PBEsol predicts that the (11-20) MgZn$_4$S$_4$Se surface (space group R3m) (d$_{slab}$ = 3.9 Å) has an E$_{vac}$ − E$_{VBM}$ of 5.96 eV.
LDA predicts that a neutral Hf-site vacancy (V$_\text{Hf}$) (3-fold site) in HfWN$_2$ (hafnium tungsten nitride) (space group P3) (36-atom cell, μ$_i$ = μ$_i$(pure element)) (remark: doubtful: it includes the strain energy of another functional's geometry) has an E$_{form}$ of 5.91 eV.
rev-vdW-DF2 gives a two-dimensional structure of CdMnCl$_4$ (cadmium manganese chloride) (space group C2/m) (1 monolayer) a formation energy per atom of -1.14 eV per atom.
r²SCAN gives Co on the Ru site (Co$_\text{Ru}$) (site 2 of 2) in intermetallic NbRu$_3$ (space group P4/mmm) (-1.6% (001) epitaxial strain, dopant fraction 1/24) a density of states N(E) averaged over approximately E$_F$ ± 0.4 eV of 1.029 states/eV per atom.
LDA predicts that the (110) surface of chalcopyrite CuInSe2 (space group I-42d) (8.2 Å film) has a theoretical minimum direct energy gap of 0.727 eV. When bulk CuInSe2 (chalcopyrite, I-42d) is measured, the band gap is 1.04 eV (single crystal, 300 K, spectroscopic ellipsometry).
PBE+D3(BJ) predicts that Cl on the S site (Cl$_\text{S}$) (next to 3 Ta) in TaMoS$_4$ (tantalum molybdenum sulfide) (space group P-6m2) (on 1 of 16 sublattice sites) has a density of states N(E) averaged over approximately E$_F$ ± 0.4 eV of 0.247 states/eV per atom.
PBEsol predicts that Ta$_5$NbN$_6$ (tantalum niobium nitride) (space group P-62m) has a cell parameter a of 5.180 Å, a cell parameter along the c axis of 5.788 Å, a ρ of 13.36 g/cm³, an average nearest-neighbour interatomic distance of 2.078 Å and a minimum interatomic distance of 2.038 Å.
PBEsol gives Mg$_5$ZnS$_6$ (magnesium zinc sulfide) (space group P31m) a mean clamped-ion dielectric constant of 4.380, a direction-averaged n(0) of 2.093 and a linear birefringence (e-ray index minus o-ray index) of 0.025.